{"formula": "tetragonal CaIn8", "sg": "No. 139", "xc": "DFT (r2SCAN)", "V/N [A^3/atom]": 26}
{"formula": "monoclinic LuP3O9", "sg": "No. 9", "xc": "DFT (r2SCAN)", "V/N [A^3/atom]": 14, "experiment": "LuP3O9 (R-3): volume = 14.67 Å³/atom (100 K, diffraction)"}
{"formula": "TlAg(CO3)2", "sg": "R-3", "xc": "DFT (r2SCAN)", "V/N [A^3/atom]": 12}
{"formula": "hexagonal Hf2ZrCu6", "sg": "No. 191", "xc": "DFT (r2SCAN)", "V/N [A^3/atom]": 15}